Lattice constant a: calculated and measured

### Pd2ZrSn (Fm-3m)
| source | value | notes |
|---|---|---|
| HSE06 | 6.581 Å | calculated |
| PBE | 6.637 Å | calculated |
| LDA | 6.492 Å | calculated |
| expt. | 6.561 Å | cubic MnCu2Al-type full Heusler, 300 K, powder XRD |

### CsHF2 (I4/mcm)
| source | value | notes |
|---|---|---|
| LDA | 5.922 Å | calculated |
| expt. | 6.14 Å | α, 313 K |

### Co2TlS2 (I4/mmm)
| source | value | notes |
|---|---|---|
| PBEsol | 3.653 Å | calculated |
| expt. | 3.741 Å | diffraction |

### LaCr2Si2C (P4/mmm)
| source | value | notes |
|---|---|---|
| PBEsol | 3.967 Å | calculated |
| r2SCAN | 4.001 Å | calculated |
| expt. | 4.063 Å | polycrystal, powder XRD |